Calculated properties

DFT (LDA) gives an As_{Al}× center (next to 6 As) in Al2PAs [R-3m] (32 atoms per supercell, pure elements as reference) a formation energy of 0.9 eV.
DFT-PBEsol gives a Vac_{Cr}× center (site 2 of 2) in Ba2SrCr2O8 [R3m] (calculated in a cell of 26 atoms) a density of states within about 0.4 eV of the Fermi level of 0.520 states/eV per atom, a spin polarisation near the Fermi level of -4.38 %, a net spin moment of the cell of 3.69 μB and a largest spin moment on one atom of 0.781 μB.
DFT-r2SCAN predicts that Pd3Te2 [Ibam] has a volume of 20 Å³ per atom.
TASK gives the (100) surface of Ag2Te2Se [C2/m] (film 13.8 angstroms in thickness) a work function of 5.0 eV.
LDA+U gives ErTiGe [P4/nmm] a volume of 20 Å³ per atom. Experiment gives it a volume of 20.22 Å³/atom (diffraction).
DFT-PBEsol predicts that a Vac_{Sr}× center in Cs2SrCdCl6 [Fm-3m] (40 atoms per supercell, pure elements as reference) has a formation energy of 9.3 eV.
DFT-PBEsol gives Ba8ZnHg3As2P6 [P1] a mean distance from Zn to its 4 nearest neighbours of 2.634 Å.
DFT-PBEsol predicts that a Sb_{Si} center (site 2 of 2) in MgBeSi2P4 [I-4] (1 in every 10 substituted) (remark: doubtful: the moment doesn't fit the electron count, so bands are partly filled on this k-mesh) has a theoretical widest gap near the Fermi level of 1.008 eV and a theoretical gap between filled and empty levels of 0.000 eV.
DFT (LDA) gives the (100) surface of MgCo2B2 [I4/mmm] (film 5.1 angstroms in thickness) a work function of 4.8 eV.
DFT-HSE06 predicts that the (100) surface of Pt4Pd3 [Immm] (film 4.1 angstroms in thickness) has a theoretical band gap of 0.0 eV.
DFT-r2SCAN predicts that a Ga_{Au} center in TiRhPtAu [I-4m2] (1 in every 8 substituted) has a substitution energy of -1.5 eV.
PBEsol+DMFT predicts that Ti2RhNiSb2 [R3m] has a largest lasting moment of a d shell in the paramagnet of 0.364 μB and a largest instantaneous moment of a d shell of 1.658 μB.
DFT-HSE06 predicts that the (11-20) surface of CdZn3Se3Te [P3m1] (8.2 Å film) has an electron affinity of 3.5 eV.
DFT-r2SCAN predicts that a Ni_{Co} center (6-fold site) in Sc3Co7Ga2 [C2/m] (1 in every 21 substituted) has a density of states within about 0.4 eV of the Fermi level of 0.774 states/eV per atom, a spin polarisation near the Fermi level of -43.88 %, a net spin moment of the cell of 26.45 μB and a largest spin moment on one atom of 1.771 μB.
DFT-r2SCAN gives the (100) surface of MgCd2S2Se [Imm2] (film 6.2 angstroms in thickness) an ionization energy of 6.2 eV.
HSE12s predicts that MnFeSi2 [P4/mmm] has a density of states within about 0.4 eV of the Fermi level of 0.413 states/eV per atom.
DFT (LDA) predicts that Hf substituting for Nb in NbVMo6 [Amm2] (1 in 4) has a density of states within about 0.4 eV of the Fermi level of 0.565 states/eV per atom.
DFT-r2SCAN predicts that the (010) surface of Ti2Pd3 [Cmcm] (7.0 Å film) has a density of states within about 0.4 eV of the Fermi level of 0.928 states/eV per atom.
DFT-PBEsol gives KNaC2 [Pnma] a hole mass (harmonic mean over directions) of 1.848 m_e, a shear modulus (Hill average) of 13.85 GPa, a Young's modulus (Hill average) of 35.72 GPa, a Poisson's ratio (Hill average) of 0.290 and a longitudinal speed of sound in a polycrystal of 4.962 km/s.
DFT-HSE06 predicts that MgZn3C4N8 [R-3m] has a density of 3.657 g/cm³, a mean distance to the nearest neighbour of 1.463 Å, a lattice constant a of 6.533 Å, a lattice constant c of 14.02 Å, a mean distance from Mg to its 6 nearest neighbours of 2.190 Å and a mean distance from Zn to its 6 nearest neighbours of 2.192 Å.
DFT-HSE06 predicts that a neutral Pd-on-Sb antisite in MgPt4PdSb [P4/mmm] (28-atom cell, from the pure elements) (remark: doubtful: it includes the strain energy of another functional's geometry) has a formation energy of 3.3 eV.
HISS predicts that a Vac_{Ni}× center in HfZr2Ni4Bi4 [Fmm2] (calculated in a cell of 33 atoms) has a theoretical widest gap near the Fermi level of 0.389 eV and a theoretical gap between filled and empty levels of 0.389 eV.
AM05 gives the (11-20) surface of FeCoPt [P-6m2] (4.1 Å film) a magnetic moment of 1.8 μB per atom.
DFT-PBEsol gives the (11-20) surface of Sr2Ag2PBi [P3m1] (6.9 Å film) a mean distance to the nearest neighbour of 2.762 Å, a distance between the film's outermost nuclei of 5.920 Å and a shortest distance between two atoms of 2.431 Å.
DFT-HSE06 gives TiVPd4 [C2/m] a density of states within about 0.4 eV of the Fermi level of 0.609 states/eV per atom.
DFT-PBEsol predicts that a Sn_{Cr} center in CrCo2Ni9 [P4/mmm] (1 in every 4 substituted) has a lattice constant a of 3.487 Å, a lattice constant c of 10.50 Å, a mean distance from the doped site to its 12 nearest neighbours of 2.555 Å and a change in volume per atom of 1.532 %.
PBEsol+DMFT gives the (10-10) surface of V2Ru [P-3m1] (film 10.7 angstroms in thickness) a largest lasting moment of a d shell in the paramagnet of 0.492 μB, a largest instantaneous moment of a d shell of 1.998 μB and a mass enhancement of the quasiparticles of 1.335.
r²SCAN+rVV10 gives CoCNO2H5Cl2 [C2/c] (remark: doubtful) a theoretical widest gap near the Fermi level of 1.586 eV and a theoretical gap between filled and empty levels of 1.586 eV.
optB88-vdW predicts that a Vac_{S}× center (site 2 of 4) in InGa7Se4S4 [Pm] (32 atoms per supercell, pure elements as reference) (remark: doubtful: it includes the strain energy of another functional's geometry) has a formation energy of 3.1 eV.
optB86b-vdW gives the (101) surface of Ru2ZnAl3 [P4/mmm] (film 11.7 angstroms in thickness) a density of states within about 0.2 eV of the Fermi level of 0.349 states/eV per atom.
HISS+SOC gives the (100) surface of Pb4SnS5 [I4/m] (4.6 Å film) an ionization energy of 4.9 eV.
MS-PBEl predicts that the (010) surface of Cs2Cd2SnTe4 [C2/m] (film 9.3 angstroms in thickness) has an electron affinity of 2.6 eV.